Within HLE16, BaSr$_{3}$Pb$_{4}$Bi$_{4}$S$_{2}$ in Amm2 is found to have a hole mass (harmonic mean over directions) of 0.403 m_e.
Within DFT (LDA), carbonyl sulphide (COS) in R3m ((10$\bar{1}$0) biaxial strain, ε$_{∥}$ = +2%, ε$_{⊥}$ = 0) (remark: doubtful) is found to have a hole mass (harmonic mean over directions) of 3.063 m_e.
Within DFT-PBEsol, La$_{2}$TiGeO$_{7}$ in Cmc2$_{1}$ (remark: doubtful) is found to have a hole mass (harmonic mean over directions) of 3.248 m_e.
RbCl$_{2}$ in I4/mmm ((110) biaxial strain, ε$_{∥}$ = +3%, ε$_{⊥}$ = 0) was studied in DFT (r2SCAN) (remark: doubtful: two programs disagree under PBEsol), where its hole mass (harmonic mean over directions) equals 1.447 m_e.
Within vdW-DF2, β-TeO2 in Pbca (at 4 GPa) (remark: doubtful) is found to have a hole mass (harmonic mean over directions) of 0.891 m_e.
Within DFT-PBEsol, CaAl$_{2}$Te$_{4}$ in I422 (biaxial ε$_{∥}$ = +2%, (110) plane) is found to have a hole mass (harmonic mean over directions) of 0.475 m_e, an energy relative to the unstrained cell of 5.049 meV/atom and a mean in-plane stress, positive in tension of 1.370 GPa.
Na$_{2}$AgTlF$_{6}$ in R3 ((11$\bar{2}$0) biaxial strain, ε$_{∥}$ = -3%, ε$_{⊥}$ = 0) was studied in hybrid DFT (HSE06) (remark: doubtful), where its hole mass (harmonic mean over directions) equals 6.879 m_e.
indium(I) fluoride (InF) in Fm$\bar{3}$m was studied in DFT-PBEsol, where its hole mass (harmonic mean over directions) equals 0.175 m_e.
Within rVV10, CH$_{3}$Cl in Cmc2$_{1}$ (remark: doubtful) is found to have a hole mass (harmonic mean over directions) of 2.278 m_e.
Within DFT-PBEsol, Mg$_{2}$PbZn$_{2}$Te$_{5}$ in I$\bar{4}$m2 (fixed Mg$_{2}$CdZn$_{2}$Te$_{5}$ cell) is found to have a hole mass (harmonic mean over directions) of 0.762 m_e.
Within mTASK, SiBi$_{4}$Se$_{7}$ in P$\bar{3}$m1 is found to have a hole mass (harmonic mean over directions) of 0.735 m_e.
Within GLLB-SC, HfZr2S5Te in P1 (+2% biaxial strain in the (001) plane) is found to have a hole mass (harmonic mean over directions) of 0.946 m_e.
Pb$_{3}$MoO$_{6}$ in C2/m was studied in DFT (r2SCAN), where its hole mass (harmonic mean over directions) equals 0.576 m_e and its median energy of the optical transitions equals 4.597 eV.
Within TASK, 2H-WSe2 in P63/mmc (+1.12% shear strain between [11-20] and [1-100]) is found to have a hole mass (harmonic mean over directions) of 0.784 m_e. As measured, WSe2 (single layer, P63/mmc) has a hole mass of 0.54 m_e (monolayer, film, ARPES).
LiGe$_{2}$P$_{3}$ in Cc was studied in DFT (LDA), where its hole mass (harmonic mean over directions) equals 0.234 m_e and its energy relative to the Imm2 order equals -7.925 meV/atom.
LaScAl$_{2}$O$_{6}$ in P4/mmm (at 9 GPa) was studied in r2SCAN+rVV10, where its hole mass (harmonic mean over directions) equals 0.843 m_e.